| Formula | Symmetry | System | Theory | Remark | Result | observed |
|---|---|---|---|---|---|---|
| cubic NbCo4Pt | F-43m | - | LDA | without LO-TO splitting | top optical phonon 396 cm⁻¹ | - |
| CoRuCuAl2 | P4mm | +1.8% shear strain between [001] and [100] | WC | - | density of states within about 0.2 eV of the Fermi level 0.713 states/eV per atom | - |
| orthorhombic MnCoSi | Pnma | +3% biaxial strain in the (001) plane | optB88-vdW | - | density of states within about 0.4 eV of the Fermi level 0.674 states/eV per atom; spin polarisation near the Fermi level -21.68 %; largest spin moment on one atom 2.959 μB | unstrained MnCoSi (Pnma): ordered moment = 2.2 μB (powder, for Mn, neutron diffraction) |
| C4H12F4O2Se2Sn2 | P-1 | - | MACE-MPA-0+D3(BJ) (machine-learned potential) | - | lowest optical phonon at the zone centre (negative if imaginary) 42.73 cm⁻¹ | - |
| NbCoNi2Si5 | Imm2 | - | PET-OMat-S (machine-learned potential) | - | shear modulus (Hill average) 51.76 GPa; Young's modulus (Hill average) 139.6 GPa; Poisson's ratio (Hill average) 0.348; longitudinal speed of sound in a polycrystal 6.402 km/s; transverse speed of sound in a polycrystal 3.091 km/s; elastic Debye temperature 429.7 K | - |
| monoclinic AgCuAl4 | C2/m | - | PBEsol | - | bulk modulus 101 GPa | - |
| hexagonal Sc3Pd2Ga4 | P-6 | - | PBEsol | - | elastic constant C33 121.0 GPa; elastic constant C44 83.35 GPa; Poisson's ratio (Hill average) 0.278; longitudinal speed of sound in a polycrystal 5.227 km/s; transverse speed of sound in a polycrystal 2.898 km/s; elastic Debye temperature 374.1 K | - |
| rhombohedral Hg3Mg4S3Te4 | R3m | - | PET-OMat-S (machine-learned potential) | - | volume 31 Å³ per atom | - |
| trigonal Hf3Ti3CN2 | P31m | - | PET-OMat-S (machine-learned potential) | doubtful: the cell is unstable against strain in DFT | bulk modulus 150 GPa | - |
| trigonal BaRhAsO6 | P-31c | - | MS0 | - | net moment 0.2 μB per atom | - |
| Pt3S4 | C2/m | - | LDA | - | calculated band gap 0.0 eV | - |
| hexagonal Mg3Y3PtCu2 | P-62m | - | HSE06 | - | density of states within about 0.2 eV of the Fermi level 0.758 states/eV per atom | - |